In experiments on AgCs2F4 (Cmce), the saturation moment per atom is 0.1143 μB (K2NiF4-type layered perovskite, powder, 5 K, field-magnetization scan). According to GGA-PBE, AgCs2F4 [Cmce, no. 64] has a net moment of 0.14 μB/atom.

At the r2SCAN+U level, Ti2MnCoO6 [P1, no. 1] shows a largest atomic moment of 4.12 μB, a magnetisation of 0.22 T and a lead of parallel spins over the best other order of -15.8 meV per magnetic atom.